{"compound": "AlZn2Au3", "space_group": "Cmmm, #65", "system": "7.5 GPa", "method": "r2SCAN+SOC", "volume [Å³/atom]": 14.9}
{"compound": "ordered Al0.25In0.25Ga0.5As0.75Sb0.25", "space_group": "Amm2, #38", "method": "r2SCAN+SOC", "volume [Å³/atom]": 25.7}
{"compound": "ordered CdSn0.5Si0.5As2", "space_group": "I-4, #82", "method": "DFT-r2SCAN", "volume [Å³/atom]": 26.1}
{"compound": "TaPt2S3Se3", "space_group": "P3m1", "system": "-1.6% uniaxial strain along [1-100]", "method": "rVV10", "volume [Å³/atom]": 21.2}
{"compound": "MgO", "space_group": "R-3m, #166", "method": "BLYP", "volume [Å³/atom]": 9.8, "observed": "MgO (Fm-3m): volume = 9.34 Å³/atom (diffraction)"}
{"compound": "ordered HfAuIn0.25Ga0.75", "space_group": "P-43m, #215", "method": "HSE12", "volume [Å³/atom]": 20.6}
{"compound": "ordered VCoSi0.25Ge0.75", "space_group": "P-43m, #215", "system": "16 GPa", "method": "DFT-r2SCAN", "volume [Å³/atom]": 12.6}
{"compound": "InAl3P2Sb2", "space_group": "Amm2", "method": "DFT (LDA)", "volume [Å³/atom]": 25.1}
{"compound": "orthorhombic InS", "method": "DFT-PBEsol", "volume [Å³/atom]": 23.0, "observed": "volume = 23.29 Å³/atom (diffraction)"}
{"compound": "IrKS2", "space_group": "R-3m, #166", "method": "PET-OMat-S (machine-learned potential)", "volume [Å³/atom]": 24.4}
{"compound": "RuPb2", "space_group": "I4/mcm", "system": "at 6 GPa", "method": "OFR2", "volume [Å³/atom]": 20.4}
{"compound": "HgCd2BeTe4", "space_group": "I-42m, #121", "method": "GAM", "volume [Å³/atom]": 34.4}
{"compound": "Al2GeO5", "space_group": "Cmcm, #63", "method": "MACE-MPA-0 (machine-learned potential)", "volume [Å³/atom]": 10.2}
{"compound": "HgGeO3", "space_group": "R-3c", "method": "MACE-MPA-0 (machine-learned potential)", "volume [Å³/atom]": 11.4}
{"compound": "LaBa", "space_group": "P-6m2, #187", "method": "DFT-PBEsol", "volume [Å³/atom]": 42.2}
{"compound": "Bi2YO4Br", "space_group": "P4/mmm, #123", "method": "DFT (LDA)", "volume [Å³/atom]": 16.7, "observed": "volume = 17.10 Å³/atom (diffraction)"}
{"compound": "Rb2In2PbSn", "space_group": "P4mm", "method": "MACE-MPA-0 (machine-learned potential)", "volume [Å³/atom]": 38.2}
{"compound": "IrCo3Nb4", "space_group": "I4/mmm, #139", "system": "uniaxially strained by -1.5% along [110]", "method": "DFT (LDA)", "volume [Å³/atom]": 13.9}
{"compound": "Sc2AsPSe8", "space_group": "C2", "method": "HSE06+D3(BJ)", "volume [Å³/atom]": 24.1}
{"compound": "In2Ni2LaB", "space_group": "P4/mmm, #123", "method": "SOGGA", "volume [Å³/atom]": 16.9}
{"compound": "CsH", "space_group": "P6_3/mmc, #194", "method": "r2SCAN+D4", "volume [Å³/atom]": 30.4, "observed": "CsH (Fm-3m): volume = 32.40 Å³/atom (diffraction)"}
{"compound": "Sn5C", "space_group": "I-4m2, #119", "method": "DFT-HSE06", "volume [Å³/atom]": 27.8}
{"compound": "InMgCa", "space_group": "P4/nmm, #129", "method": "SCAN", "volume [Å³/atom]": 27.5}
{"compound": "K2SeSO5", "space_group": "P1, #1", "method": "DFT (LDA)", "volume [Å³/atom]": 16.9}
{"compound": "CaZn2Ga3", "space_group": "P6/mmm", "method": "PET-MAD-S 1.6 (machine-learned potential)", "volume [Å³/atom]": 18.8}
{"compound": "rhombohedral Bi2Te3", "system": "6 GPa", "method": "rVV10", "volume [Å³/atom]": 32.0, "observed": "Bi2Te3 (R-3m) at ambient pressure: volume = 33.95 Å³/atom (diffraction)"}
{"compound": "Li2TlI3", "space_group": "P-4m2", "system": "at 4 GPa", "method": "r2SCAN+D4", "volume [Å³/atom]": 29.2}
{"compound": "ordered SrSe0.8Te0.2", "space_group": "I4/m, #87", "method": "DFT-r2SCAN", "volume [Å³/atom]": 32.2}
{"compound": "AlCdAsSe", "space_group": "R3m, #160", "system": "(0001) plane strained biaxially by -2%", "method": "DFT-r2SCAN", "volume [Å³/atom]": 24.7}
{"compound": "Al8CoTi2", "space_group": "P4/mmm, #123", "method": "DFT (LDA)", "volume [Å³/atom]": 14.8}
{"compound": "Co2FeLa", "space_group": "R-3m, #166", "method": "SevenNet-0 (machine-learned potential)", "volume [Å³/atom]": 17.7}
{"compound": "WSi", "space_group": "P2_13, #198", "method": "DFT (LDA)", "volume [Å³/atom]": 14.0}